How well do first-principles methods describe wurtzite AlN (P63mc)?

C12
- calculated, rVV10: 121 GPa
- calculated, PW91: 130 GPa
- calculated, r²SCAN: 139.5 GPa
- calculated, DFT-LDA: 139.3 GPa
- calculated, GGA-PBEsol: 137.3 GPa
- calculated, revPBE: 122 GPa
- calculated, GGA-PBE: 127.3 GPa
- calculated, HSE: 141 GPa
- calculated, PBE+D3(BJ): 136.6 GPa
- calculated, OFR2: 136 GPa
- calculated, MS2: 139 GPa
- calculated, MACE-MPA-0+D3(BJ) (machine-learned potential): 139.7 GPa
- calculated, revPBE+D3(BJ): 137.9 GPa
- calculated, optB86b-vdW: 133 GPa
- measured: 148.5 GPa (single crystal, 300 K)

Lattice constant a
- calculated, BEEF-vdW: 3.13 Å
- calculated, HSE: 3.105 Å
- calculated, SCAN: 3.101 Å
- calculated, rev-vdW-DF2: 3.121 Å
- calculated, r²SCAN: 3.107 Å
- calculated, HSEsol: 3.094 Å
- calculated, GGA-PBE: 3.13 Å
- calculated, LAK: 3.112 Å
- calculated, r²SCAN+rVV10: 3.103 Å
- calculated, optB88-vdW: 3.123 Å
- calculated, GGA-PBEsol: 3.114 Å
- calculated, DFT-LDA: 3.094 Å
- calculated, revTPSS: 3.117 Å
- calculated, PBE0: 3.105 Å
- measured: 3.11 Å (hcp)
- measured: 3.112 Å (wurtzite)
- measured: 3.111 Å (hexagonal, ceramic, after sintering at 4.95 GPa and 1700 C, X-ray diffraction)

C44
- calculated, GGA-PBE: 112.2 GPa
- calculated, PET-MAD-S 1.6+D3(BJ) (machine-learned potential): 118.8 GPa
- calculated, rev-vdW-DF2: 112.8 GPa
- calculated, B3LYP: 126 GPa
- calculated, SevenNet-l3i5 (machine-learned potential): 109.9 GPa
- calculated, vdW-DF-cx: 111 GPa
- calculated, DFT-LDA: 115.5 GPa
- calculated, PET-OMat-S (machine-learned potential): 110.5 GPa
- calculated, revPBE: 110 GPa
- calculated, CHGNet 0.3.0 (machine-learned potential): 69.94 GPa
- calculated, r²SCAN: 124 GPa
- calculated, HSE: 123 GPa
- calculated, PBE0: 123 GPa
- calculated, GGA-PBEsol: 111.7 GPa
- measured: 118 GPa